ZrCl3 (P63/mcm) by rVV10 → formation energy per atom -1.9 eV atom⁻¹ [experimental value: ZrCl3 (phase not stated): formation enthalpy -719.6 kJ/mol, or -1.865 eV/atom]
triclinic AgBiP2S6 (P-1, triclinic), on the r2SCAN+rVV10 structure by CAM-B3LYP → theoretical band gap Eg 4.5 eV [experimental value: band gap 1.7 eV (powder, 295 K, diffuse reflectance)]
sursassite (Mn2Al3Si3O11(OH)3) by optB86b-vdW → shear modulus (isotropic average) 77.9 GPa, Young's modulus (isotropic average) 197 GPa, isotropic Poisson's ratio 0.263, elastic tensor component C11 222 GPa, elastic tensor component C12 90.7 GPa, elastic tensor component C13 84.0 GPa
cooperite (platinum monosulfide), on the r2SCAN structure by an optimally tuned hybrid with spin-orbit coupling → theoretical min. direct gap 1.48 eV [experimental value: band gap 0.64 eV (tetragonal, B17, polycrystal, thermal gap, p-type)]
pyrochlore neodymium zirconate by r²SCAN+D3 → volume per atom 14 A^3/atom [experimental value: volume 13.86 Å³/atom (diffraction)]
SbTeI (C2/m) by LDA → formation energy per atom -0.2 eV atom⁻¹ [experimental value: formation enthalpy -55.9 kJ/mol, or -0.193 eV per atom (at 298 K, by electromotive force measurements)]
phenacite (beryllium silicate) by MACE-MPA-0 (a learned potential that was trained on PBE), at its own relaxed structure and not DFT's → formation energy per atom -2.7 eV atom⁻¹ [experimental value: formation enthalpy -2159 kJ/mol, or -3.1963 eV/atom (298 K)]
ErCl3 (C2/m) by HSE06+D3 → formation energy per atom -2.6 eV atom⁻¹ [experimental value: formation enthalpy -231.8 kcal/mol (298 K, solution calorimetry)]